First-principles data

We ran PBE+D3(BJ) on monoclinic Mo₄S₁₀W [Cm] (+3% biaxial strain parallel to (100), zero out-of-plane strain) (remark: doubtful) and found that its conduction-band effective mass is 0.58 m_0.
We ran r2SCAN0 on Sc5InN6 [C2/m] and found that its theoretical E_gap is 2.81 eV.
When trigonal C₄Hf₃Ti₃ [P3m1] is calculated with MACE-MPA-0 (machine-learned potential), the volume per atom is 14.0 A^3/atom.
We ran r²SCAN on Cr3Si [Fm-3m] (remark: doubtful) and found that its volume per atom is 12.1 A^3/atom. When Cr3Si (Pm-3n) is measured, the volume is 11.81 Å³/atom (diffraction).
We ran r²SCAN on monoclinic C₃GeSi₃Sn [Pm] (pressurized to 5 GPa) and found that its average DOS within approximately ±0.2 eV of the Fermi level is 0.079 states/eV per atom.
We ran PBE on PbCaO2 [Pmma] and found that its theoretical direct gap Eg,dir is 1.569 eV.
We ran SevenNet-l3i5 (machine-learned potential) on cubic CdSn₃Te₄ [P-43m] and found that its formation enthalpy is -0.14 eV per atom.
When monoclinic PtZnZr₄ [C2/m] (under uniaxial strain of +2% in the [100] direction) is calculated with PBEsol, the maximum first-shell bond length around zirconium is 3.801 Å and the mean ε_trans is -0.756 %.
We ran PBE on tetragonal Cd₃SnTe₄ [P4/mmm] and found that its volume per atom is 29.7 A^3/atom.
We ran WC on rhombohedral FePdSi₄ [R-3m] ((0001) biaxial strain, ε = -2.25%) and found that its average DOS within approximately ±0.2 eV of the Fermi level is 0.306 states/eV per atom.
When stumpflite (PtSb) is calculated with MACE-MPA-0 (machine-learned potential), the frequency of the lowest Γ-point optical mode (negative values denote imaginary frequencies) is 49.31 cm^-1.
We ran PBEsol on orthorhombic GeMgO₂ [Amm2] (pressurized to 5 GPa) and found that its theoretical E_gap is 0.86 eV.
When rhombohedral AgLuS₂ [R-3m] is calculated with vdW-DF, the C33 is 72.18 GPa, the C44 is 3.12 GPa and the Voigt-Reuss-Hill Poisson ratio ν_VRH is 0.396.
We ran MACE-MPA-0 (machine-learned potential) on rhombohedral AgBiLi₆O₆ [R-3m] and found that its frequency of the lowest Γ-point optical mode (negative values denote imaginary frequencies) is -84.41 cm^-1.
We ran PBE on tetragonal YTaO₄ (yttrium tantalate) [P-4m2] (remark: doubtful: it includes the strain energy of another functional's geometry) and found that its formation enthalpy is -3.03 eV per atom. Experimentally, YTaO4 (M' monoclinic, P2/c) has a formation enthalpy of -3.571 eV/atom (powder, 298 K, oxide melt solution calorimetry with literature oxide enthalpies).
We ran PBE on orthorhombic Ge₂PdPt [Pmn2₁] (under uniaxial strain of +2% in the [100] direction) and found that its average DOS within approximately ±0.2 eV of the Fermi level is 0.293 states/eV per atom, its ΔE vs. the undeformed cell is 2.088 meV atom⁻¹ and its uniaxial tensile stress (negative in compression) is 1.816 GPa.